DFT results

formula, symmetry, system, method, remark, cell volume per atom [Å³ per atom], lab value
Zn17La2, R-3m, -, r2SCAN meta-GGA, -, 16.3, volume = 16.89 Å³/atom (diffraction)
ordered Sn0.25Ge0.125Si0.625, Cm, -, DFT (PBE), -, 24.3, -
gallium monosulfide, P6_3/mmc, initialized in the NiAs-type phase, r²SCAN+D3(BJ), -, 17.6, -
1T-MoS2, P-3m1, -, rev-vdW-DF2, -, 17.6, MoS2 (R3m): volume = 17.61 Å³/atom (diffraction)
ordered Sn0.5Si0.5O2, R-3m, -, DFT (PBE), -, 22.8, -
periclase (magnesium monoxide), -, -, DFT (PBEsol), -, 9.4, volume = 9.34 Å³/atom (diffraction)
In2Ag, I4/mmm, at 0.5 GPa, SevenNet-0 (machine-learned potential), -, 22.9, In2Ag (I4/mcm) at ambient pressure: volume = 22.17 Å³/atom (diffraction)
NbSnS4, P3m1, -, PBE+D3(BJ), -, 20.6, -
ZrHf3Si4, Pmm2, -, PET-OMat-S (machine-learned potential), doubtful: it relaxed to a cell whose proportions differ from the given one's by over 8%, 17.9, -
MnAuSb, F-43m, -, revPBE, not the ground state, 23.0, volume = 21.58 Å³/atom (diffraction)
NaCl-type zinc monosulfide, -, -, PET-OMAD-S (machine-learned potential), -, 15.8, "ZnS (8-layer polytype, P63mc): volume = 19.71 Å³/atom (diffraction)"
ordered Sc0.75In0.25N, C2/c, -, PET-MAD-S 1.6+D3(BJ) (machine-learned potential), -, 11.5, -